Calculated properties

CoSc2 [I4/mcm] was studied in LAK, where its volume equals 20.1 Å³/atom. Measurements on it find a volume of 19.04 Å³/atom (diffraction).
Ga2Ru [Fddd] was studied in optB86b-vdW, where its volume equals 14.2 Å³/atom.